Simulation summary

Ta3Al5 (Pmmm) was studied in DFT-LDA, where its density of states within about 0.2 eV of the Fermi level equals 0.505 states/eV per atom. h-BN (P63/mmc) (-1.6% uniaxial strain along [0001]) was studied in GLLB-SC, where its computed smallest direct gap equals 6.283 eV. Measurements on BN (hexagonal (h-BN), P63/mmc) find a smallest direct gap of 6.45 eV (film, doped, 300 K, photocurrent excitation spectroscopy).